First-principles data

## C<sub>4</sub>TaW<sub>2</sub>Zr (C2/m), at 3 GPa
LDA results
density of states within about 0.2 eV of the Fermi level: 0.242 states/eV per atom

## Fe4Co3Ni (I4/mmm)
MACE-MPA-0 (machine-learned potential) results
remark: without LO-TO splitting
highest zone-center phonon: 255 cm⁻¹

## AlAsPSb (R3m)
rev-vdW-DF2 results
density of states within about 0.2 eV of the Fermi level: 0.387 states/eV per atom
mean Fermi velocity: 8.559 10⁵ m/s

## GaAl4P4As (I-4)
GFN1-xTB (tight binding) results
lowest optical phonon at the zone centre (negative if imaginary): 106.4 cm⁻¹

## CuFeSi (P6<sub>3</sub>/mmc)
PET-OMat-S (machine-learned potential) results
remark: not the ground state
lowest optical phonon at the zone centre (negative if imaginary): 72.25 cm⁻¹

## TeZn (Pnma), at 0.5 GPa
PBEsol results
volume: 28 Å³ per atom
measured: TeZn (F-43m) at ambient pressure: volume = 28.22 Å³/atom (diffraction)

## CS<sub>2</sub>Sc<sub>4</sub>Se (Cccm)
HSE06 results
density of states within about 0.4 eV of the Fermi level: 0.303 states/eV per atom

## Na2LiSbS4 (C2)
TASK results
remark: doubtful: the cells may differ in a second way, such as a distortion that only some of them made, so their differences needn't come from the stated change
calculated band gap: 1.9 eV